{"compound": "AgSr2LaSe4", "space_group": "#10", "method": "HISS", "V/N [Å3/atom]": 28.8}
{"compound": "KLiSO4", "space_group": "#216", "method": "DFT (PBEsol)", "V/N [Å3/atom]": 16.1, "experiment": "KLiSO4 (P63): volume = 14.12 Å³/atom (diffraction)"}